| crystal | space group | case | experiment | theory | volume [Å³ per atom] |
|---|---|---|---|---|---|
| Ni3Au3Ga2 | Pmmm, no. 47 | - | - | r2SCAN+rVV10 | 13.8 |
| TiPtTe4 | P2/m | at 1.5 GPa | - | rev-vdW-DF2 | 25.8 |
| Sc3AlN4 | P2/m | - | - | PBEsol | 10.6 |
| trichloromethane (CHCl3) | P6_3, no. 173 | under 3 GPa pressure | - | rVV10 | 16.9 |
| barium manganese arsenide (BaMn2As2) | I4/mmm, no. 139 | +1% biaxial strain parallel to (100) | - | PBEsol | 21.2 |
| NbCo2Si | Fm-3m | - | - | r2SCAN | 12.5 |
| Sc5Ag4Al | P4/mmm, no. 123 | +0.75% biaxial strain parallel to (100) | - | PBEsol | 19.4 |
| Pb4Al6O12Te | I-43m | - | - | MACE-MPA-0 (machine-learned potential) | 18.8 |
| carbon dioxide phase III | - | under 8 GPa pressure | CO2 (Pa-3) at ambient pressure: volume 14.82 Å³/atom (150 K, diffraction) | rVV10 | 10.4 |
| Sc2Au | I4/mmm, no. 139 | - | - | MS1 | 21.8 |
| carbon ditelluride (CTe2) | P4_2/mnm, no. 136 | under 0.5 GPa pressure | - | PBEsol+D3(BJ) | 27.2 |
| In3AlGaP2As3 | Pm, no. 6 | -2.4% [001] uniaxial strain | - | PET-OMAD-S (machine-learned potential) | 24.6 |
| MnPdPtNi | Pmmm | - | - | AM05 | 13.2 |
| CdGaSbS | R3m, no. 160 | +1.5% biaxial strain parallel to (11-20) | - | r2SCAN | 27.7 |
| VCo2Al | P4/mmm, no. 123 | - | - | r2SCAN | 11.7 |
| CoBiO | R-3m, no. 166 | - | - | r2SCAN | 16.8 |
| W3NiB3 | Cmcm | - | - | PBE | 10.4 |
| AuSbO2 | R-3m, no. 166 | - | - | r2SCAN | 17.2 |
| CoNi3Pd4 | R3m, no. 160 | - | - | PBEsol | 12.7 |
| stannite Cu2HgSnSe4 | I-42m, no. 121 | +1.2% biaxial strain parallel to (001) | unstrained Cu2HgSnSe4 (I-42m): volume 24.25 Å³/atom (diffraction) | PBEsol | 24.4 |
| Hf2C | P-3m1, no. 164 | - | - | OFR2 | 16.2 |
| Ga2ScAlO6 | C2/m | - | - | WC | 10.2 |
| TiSn3S6Se2 | C2, no. 5 | - | - | PET-OMat-S (machine-learned potential) | 24.3 |
| AgLiWO4 | C2, no. 5 | ordered I-4 structure | - | r2SCAN | 15.8 |
| ZnCrF6 | R-3, no. 148 | - | - | LDA+U | 11.1 |
| MgHgS2 | Cm | +2% biaxial strain in the (001) plane | - | PET-OMat-S (machine-learned potential) | 25.3 |
| SrPbW2O8 | I-4, no. 82 | - | - | r2SCAN | 14.9 |
| CrTa4ZrB6 | P2/m, no. 10 | - | - | HSE06 | 11.8 |
| Cd5Cu | Cmmm, no. 65 | under 4 GPa pressure | - | r2SCAN | 18.6 |
| chromium mononitride (CrN) | I4/mmm, no. 139 | - | CrN (Fm-3m): volume 8.92 Å³/atom (diffraction) | PBEsol | 8.4 |
| MgY3Ga2 | P4/mmm | - | - | r2SCAN | 24.2 |
| zirconium trisulphide (ZrS3) | P2_1/m, no. 11 | - | - | rev-vdW-DF2 | 20.7 |